Simulation summary

SrPd2AsP3 [Imm2], -1.6% (010) biaxial strain by LDA -> V/N 19.2 A^3/atom
La2Pd4Pt2Ga [C2/m] by PET-OMat-S (machine-learned potential) -> V/N 19.5 A^3/atom
C2H6N10S2 [P-1] by HSE06+D3 -> V/N 10.7 A^3/atom
C26H34N4 [P-1], at 1 GPa by PET-OMat-S+D3(BJ) (machine-learned potential) -> V/N 7.4 A^3/atom [measured: C26H34N4 (P-1) at ambient pressure: volume 8.30 Å³/atom (173 K, diffraction)]
Co2PtNiN [P4/mmm], at 10 GPa by SevenNet-0 (machine-learned potential) -> V/N 10.2 A^3/atom
TlPbBr3 [Pnma] by r2SCAN -> V/N 33.9 A^3/atom
Hf2ZrO [Cc] by PBEsol -> V/N 17.0 A^3/atom
Sc5BiSe4 [Immm], -1% (001) biaxial strain by r2SCAN -> V/N 21.5 A^3/atom
IrCu4Al5 [C2/m] by HISS -> V/N 14.1 A^3/atom
Sr2Ni4Mg3Zn3 [P2/m] by OFR2 -> V/N 17.9 A^3/atom
WRu8 [I4/mmm] by PET-OMAD-S (machine-learned potential) -> V/N 13.6 A^3/atom
Ti2PtS6 [C2/m], at 6 GPa by r2SCAN+D3(BJ) -> V/N 17.5 A^3/atom
AgNi2IO6 [R3], -1% biaxial strain in the (0001) plane by HSE06 (remark: not the ground state) -> V/N 11.5 A^3/atom
ordered Ba0.2Sr0.8O [C2/m] by rigid-ion Morse (force field) -> V/N 17.7 A^3/atom
Cu2MnSiS3Se [Cm] by MACE-MPA-0 (machine-learned potential) -> V/N 19.4 A^3/atom
In3Al4AsBi6 [R3m] by PET-OMAD-S (machine-learned potential) -> V/N 33.0 A^3/atom